Calculations on 2H-tungsten ditelluride (+1.5% (0001) biaxial strain) with GGA-PBE yield a calculated smallest direct gap of 0.868 eV.

With GGA-PBE, we obtain for Sn2GeSiO8 in Cmm2 a hole mass (harmonic mean over directions) of 1.571 m_e, a shear modulus (Hill average) of 109.9 GPa and a Young's modulus (Hill average) of 277.3 GPa.

With GGA-PBEsol, we obtain for YScAlN3 in P3m1 a bulk modulus of 203 GPa.

Calculations on CaRh2O4 in Fd-3m (+4.5% shear strain between [001] and [110]) with GGA-PBE yield a calculated smallest direct gap of 1.300 eV.

Calculations on a two-dimensional crystal of ordered PtS0.5Se1.5 with GGA-PBEsol yield an energy of formation of -0.37 eV/atom.

Calculations on ordered Mg0.625Hg0.375 in P63/mcm with GGA-PBE yield a volume of 22.2 Å³/atom. Experiment gives it a volume of 21.90 Å³/atom (diffraction).

Calculations on B2NP in P3m1 with DFT-LDA yield a lowest optical phonon at the zone centre (negative if imaginary) of 279.0 cm⁻¹.

With PBE0@PBE, we obtain for InGaY2N4 in P-42m (-0.75% (100) biaxial strain) a calculated band gap of 2.22 eV.

With GFN1-xTB (tight binding), we obtain for a two-dimensional crystal of ordered ZrS1.25Se0.75 (both in-plane lattice constants changed by +3.2%) (remark: doubtful) a mean electron mass of 1.43 m_e.

With PBE+D3(BJ)-ATM+SOC, we obtain for a sheet of GeSSe (+4% biaxial strain in its plane) an energy relative to the unstrained cell of 33.64 meV/atom and a mean in-plane stress, positive in tension of 3.432 N/m.

Calculations on ordered SnS0.5Se0.5 in R-3m (R-3m-type order, 12% pairs of dissimilar atoms) with GGA-PBEsol yield an energy of formation of -0.45 eV/atom.

With rev-vdW-DF2, we obtain for Nb4S3Se3Te2 in P3m1 a density of states within about 0.4 eV of the Fermi level of 0.792 states/eV per atom.

Calculations on Li3GaO3 in R32 with GGA-PBEsol yield a hole mass (harmonic mean over directions) of 2.116 m_e.

Calculations on PdAuAgSn in R-3m with GGA-PBEsol (remark: doubtful: it includes the strain energy of another functional's geometry) yield an energy of formation of -0.18 eV/atom.

Calculations on KFe2Se2 in I4/mmm (at 1.5 GPa) with PET-OMat-S (machine-learned potential) yield a volume of 19.0 Å³/atom.

Calculations on Ru3IrO8 in C2/m with MACE-MPA-0 (machine-learned potential) yield a bulk modulus of 239 GPa.